Al2TeSe, free-standing 2D crystal by LDA → E_f -0.50 eV atom⁻¹
CaMgF4 (Cmcm) by PET-MAD-S 1.6+D3(BJ) (machine-learned potential) → E_f -3.99 eV atom⁻¹
Sr2HfTiO6 (I4/m) by revTPSS (remark: doubtful) → harmonic mean of the directional hole effective masses 1.842 m_0
fcc copper by LAK → volume per atom 12.2 Å³ per atom [measured: volume 11.58 Å³/atom (diffraction)]
CsNaF2 (R-3m), +0.5% biaxial strain in the (0001) plane by r2SCAN → effective mass of electrons 0.45 m_0
rutile (titanium dioxide) by GW (G₀W₀@PBE) → calculated lowest direct band-gap energy E_dir 3.241 eV [measured: smallest direct gap 3.2 eV (rutile)]
W2MoSi6 (C2/m), -0.75% biaxial strain in the (001) plane by PBEsol → strain energy 2.617 meV atom⁻¹, average of the two in-plane principal stresses (tension taken as positive) -4.135 GPa
Ga6AlP7 (R3m) by revPBE+D3(BJ) → volume per atom 19.9 Å³ per atom